DFT results

* Ni2AgCuIn8 (P422): MACE-MPA-0 (machine-learned potential) K$_0$ 62 GPa
* Sc$_4$GeAs$_2$Se (#10): SevenNet-0 (machine-learned potential) K$_0$ 80 GPa
* AlTaO$_4$ (#13): DFT-PBEsol K$_0$ 221 GPa
* LaAu$_2$AgAl$_2$ (#164): PET-OMAD-S (machine-learned potential) K$_0$ 92 GPa
* TaTiWMo$_5$ (#131): DFT-PBEsol K$_0$ 256 GPa
* BaPt$_2$CuAu$_2$ (#66): DFT-PBEsol K$_0$ 126 GPa
* orthorhombic La2SeSO2 (Cmc2_1): SevenNet-l3i5 (machine-learned potential) K$_0$ 81 GPa
* Cd$_4$Au$_4$In$_3$Sn (#215): PET-OMat-S (machine-learned potential) K$_0$ 60 GPa
* MgNbCo$_2$ (#225): DFT-PBEsol K$_0$ 172 GPa
* SrPd2GaSi (P4/nmm): PET-MAD-S 1.6 (machine-learned potential) K$_0$ 94 GPa
* Ca$_2$C$_3$ (#58): PET-MAD-S 1.6 (machine-learned potential) K$_0$ 70 GPa [experiment: Ca2C3 (monoclinic C2/m): bulk modulus 84 GPa (synchrotron powder XRD on decompression)]
* Pd$_2$Bi$_2$TeSe (#4): PET-MAD-S 1.6 (machine-learned potential) K$_0$ 75 GPa